Formula; Space group; Case; Method; Result; experiment
Sn1 V1; -; (10-11)-oriented film, about 8 Å thick, with indium in place of the outermost tin; PBEsol; total magnetic moment per atom 0.05 Bohr magnetons per atom; -
Hf2 Ir1 Si2; P4/mbm; (100) slab, 6.2 Å thick layer; LDA; mean density of states in a window of roughly ±0.2 eV centred on E_F 0.638 states/eV per atom; -
Al1 Se4 W1; C2/m; -; HSE06; calculated electronic band gap 0.00 eV; -
Al3 Ga3 In1 N7; R3m; neutral vacancy on the N sublattice (site 2 of 7), 42 atoms per supercell; HSE06; "calculated widest band gap in the vicinity of the Fermi level 1.686 eV; calculated energy separation between the highest filled and lowest empty states 0.000 eV"; -
F6 Fe1 Y1; C2/m; (100) slab, 7.9 Å thick layer; PBEsol; "average nearest-neighbor distance ⟨d_NN⟩ 1.926 Å; slab thickness d between the centres of the outermost atoms 8.393 Å; min. internuclear distance 1.779 Å"; -
Ge2 Pt1 S2 Te2; -; free-standing 2D crystal; r2SCAN+D3(BJ)-ATM; electron affinity 4.95 eV; -
Ga1 Ir2; P2/m; Ir-site Pd (next to 6 Ga and 7 Ir), 1 in every 16 substituted; vdW-DF2; mean density of states in a window of roughly ±0.4 eV centred on E_F 0.562 states/eV per atom; -
Al1 Li1 Se2; I-42d; neutral vacancy on the Se sublattice, 32 atoms per supercell; HSE06; "calculated widest band gap in the vicinity of the Fermi level 3.449 eV; calculated energy separation between the highest filled and lowest empty states 3.449 eV"; undoped Al1 Li1 Se2 (Pna21): band gap 3.6 eV (powder, optical band gap)